Simulation summary

1. Rb2HgSe2 in C2/m, on the lattice of Cs2HgSe2: PBEsol electron band mass 0.34 m₀
2. CoMn7 in Fm-3m: r2SCAN (remark: not the ground state; doubtful) νH 0.299, polycrystalline longitudinal sound velocity 7.497 km s⁻¹, polycrystalline transverse sound velocity 4.012 km s⁻¹, elastic-constant Debye temperature TD 612.0 K
3. NpAsTe in P4/nmm: PBEsol ρ 10.25 g/cm³, mean NN distance 2.961 Å, lattice parameter along the a axis 4.049 Å, c 8.688 Å, mean bond length between the Te site and its 5 nearest neighbours 3.098 Å; vs observed: a = 4.23, c = 8.982 Å (ZrSiS type)
4. PbCo2F6 in P-31m: r2SCAN maximum local spin moment 2.759 μB
5. Ca2In in Cmcm: PBEsol cell volume per atom 31.5 Å3/atom; vs observed: Ca2In (Pnma): volume 32.53 Å³/atom (diffraction)
6. CH3F in P21/c: r2SCAN+D3(BJ) electron band mass 1.07 m₀
7. Hg3Zn2STe4 in R3m: HSE06 calculated bandgap 0.27 eV
8. CrV2NbN4 in R3m: LDA electronic density of states near the Fermi level (within about 0.2 eV) 0.768 states/eV per atom, spin polarization P close to the Fermi level 2.01 %, maximum local spin moment 2.266 μB
9. chalcopyrite MgGeP2, at 1.5 GPa: HSE06 lattice parameter along the a axis 5.723 Å, c 10.51 Å, ρ 3.065 g/cm³, mean NN distance 2.366 Å, minimum first-shell coordination distance d_min of P 2.315 Å, maximum distance from P to its first-shell neighbors 2.518 Å; vs observed: MgGeP2 (sphalerite, F-43m) at ambient pressure: density 2.92 g/cm³ (298 K, X-ray)
10. Rh7Tl in Fm-3m: LDA calculated bandgap 0.00 eV
11. Cu2CdSnSe3Te in Amm2: r2SCAN cell volume per atom 26.0 Å3/atom
12. HfZrNbSb in I4/mmm, on the lattice of ZrTiNbSb: r2SCAN+D3(BJ)-ATM electronic density of states near the Fermi level (within about 0.2 eV) 0.527 states/eV per atom
13. Cd4La3GdPd8 in R-3m: LDA (VWN) net spin moment 0.44 μB/atom
14. BeMnO2 in I-42d: mBJ (remark: not the ground state) maximum local spin moment 4.448 μB
15. Mn2CoAl3 in P4/mmm, +3% biaxial strain in the (001) plane, other dimensions held: PBEsol calculated bandgap 0.00 eV
16. CdPb4SSe4 in I4/m: HSE06 calculated bandgap 1.30 eV
17. Ni2Co3Ga in Cmmm: PBEsol formation energy per atom -0.08 eV per atom
18. Ti3V3MoCo in R3: MACE-MPA-0 (machine-learned potential) cell volume per atom 14.2 Å3/atom
19. Cr3Ge in Fm-3m, -1% biaxial strain in the (111) plane: r2SCAN+SOC calculated bandgap 0.00 eV; vs observed: unstrained Cr3Ge (A15, Pm-3n): band gap 0 eV (a metal, no gap)
20. SnO in Pmn21: HSEsol calculated bandgap 2.00 eV; vs observed: SnO (P4/nmm): band gap 0.7 eV
21. LiNi5 in P-62m: PBEsol net spin moment 0.41 μB/atom
22. Zr2WSi2 in P4/mbm, +2.4% biaxial strain in the (001) plane, other dimensions held: MACE-MPA-0 (machine-learned potential) E(ε) − E(0) 22.94 meV per atom, mean in-plane stress σ∥ (positive = tensile) 8.566 GPa
23. UCoAl4 in P-62m, +3% uniaxial strain along [0001]: r2SCAN (remark: doubtful) cell volume per atom 16.7 Å3/atom; vs observed: unstrained UCoAl4 (P-62m): volume 16.61 Å³/atom (293 K, diffraction)
24. InSb in Cmcm, -0.5% biaxial strain in the (010) plane: HSE06 calculated bandgap 0.00 eV; vs observed: unstrained InSb (zincblende, F-43m): band gap 0.18 eV (298 K)